Computed values

## KCdCl3 (Imma), S substituting for Cl (4-fold site), 1 in 18
DFT-HSE06 results
calculated width of the largest electronic gap close to EF: 1.976 eV
calculated electronic gap between occupied and empty levels: 1.976 eV
total spin magnetic moment of the cell: 1 μ_B
maximum site-projected spin moment: 0.700 μ_B

## TiMo4S8Se2, sheet
DFT-HSE06 results
calculated width of the largest electronic gap close to EF: 0.792 eV
calculated electronic gap between occupied and empty levels: 0.187 eV

## barium vanadium oxide (Ba3VO5) (I4/mcm), Sr_Ba (10-fold site), substitution level 1/12
HSE12 results
remark: doubtful
calculated width of the largest electronic gap close to EF: 3.081 eV

## Ti3SiO8 (Cm), Hf_Ti (5-fold site), substitution level 1/9
DFT-PBEsol results
remark: doubtful: the cell isn't fully relaxed
calculated width of the largest electronic gap close to EF: 2.807 eV
calculated electronic gap between occupied and empty levels: 2.807 eV

## zinc rhenium fluoride (ZnReF6) (R-3)
DFT-HSE06 results
calculated width of the largest electronic gap close to EF: 3.914 eV
calculated electronic gap between occupied and empty levels: 3.914 eV
maximum site-projected spin moment: 1.827 μ_B

## tungsten aluminum oxide (WAlO4) (C2/m)
r²SCANh results
calculated width of the largest electronic gap close to EF: 2.175 eV
calculated electronic gap between occupied and empty levels: 2.175 eV

## Hf2TiGeO8 (Pmmm), v_O× (next to 1 Hf and 2 Ti), 36-site supercell
DFT-HSE06 results
remark: doubtful: the moment doesn't fit the electron count, so bands are partly filled on this k-mesh
calculated width of the largest electronic gap close to EF: 2.585 eV
calculated electronic gap between occupied and empty levels: 0.000 eV
total spin magnetic moment of the cell: 0.500 μ_B
maximum site-projected spin moment: 0.684 μ_B

## Zn8S7Se (P-4m2)
DFT-PBEsol results
calculated width of the largest electronic gap close to EF: 1.872 eV
calculated electronic gap between occupied and empty levels: 1.872 eV

## potassium gold hydride (KAuH3) (I4/mmm)
DD-RSH-CAM results
calculated width of the largest electronic gap close to EF: 2.732 eV
calculated electronic gap between occupied and empty levels: 2.732 eV

## MgO2 (Pa-3), Pt substituting for Mg, 12.5% Pt
DFT-HSE06 results
remark: doubtful: the cells may differ in a second way, such as a distortion that only some of them made, so their differences needn't come from the stated change
calculated width of the largest electronic gap close to EF: 2.245 eV
calculated electronic gap between occupied and empty levels: 2.245 eV
measured: MgO2 (Pa-3): optical gap = 4.41 eV (nanostructure, UV-Vis absorption)

## Y6ZnGeN8 (P-42m), Si_Ge, substitution level 1/4
DD-PBE0 results
calculated width of the largest electronic gap close to EF: 1.514 eV
calculated electronic gap between occupied and empty levels: 1.514 eV

## WReS4, I substituting for S (site 3 of 4) in a sheet, 1 in 24
DFT-HSE06 results
remark: doubtful: a missing or small moment may come from starting with too little spin, or none
calculated width of the largest electronic gap close to EF: 0.926 eV
calculated electronic gap between occupied and empty levels: 0.000 eV

## zinc molybdate (P2/c), vanadium-for-zinc substitution, substitution level 1/4
PBE0-1/3 results
calculated width of the largest electronic gap close to EF: 2.512 eV
calculated electronic gap between occupied and empty levels: 1.999 eV
total spin magnetic moment of the cell: 3 μ_B
maximum site-projected spin moment: 2.112 μ_B
measured: undoped ZnMoO4 (P2/c): band gap = 3.17 eV (powder, diffuse reflectance)

## rubidium potassium copper arsenide (RbK3Cu2As2) (Pm), Ag_Cu, substitution level 1/8
optB86b-vdW results
calculated width of the largest electronic gap close to EF: 1.027 eV
calculated electronic gap between occupied and empty levels: 1.027 eV

## cesium tin antimonide (Cs2SnSb2) (C2/c), Si_Sb, substitution level 1/12
DFT-HSE06 results
calculated width of the largest electronic gap close to EF: 0.943 eV
calculated electronic gap between occupied and empty levels: 0.943 eV
total spin magnetic moment of the cell: 1 μ_B
maximum site-projected spin moment: 0.370 μ_B

## cesium magnesium cadmium phosphide (Cs2MgCdP2) (P-4m2)
DD-r²SCANH results
calculated width of the largest electronic gap close to EF: 1.917 eV
calculated electronic gap between occupied and empty levels: 1.917 eV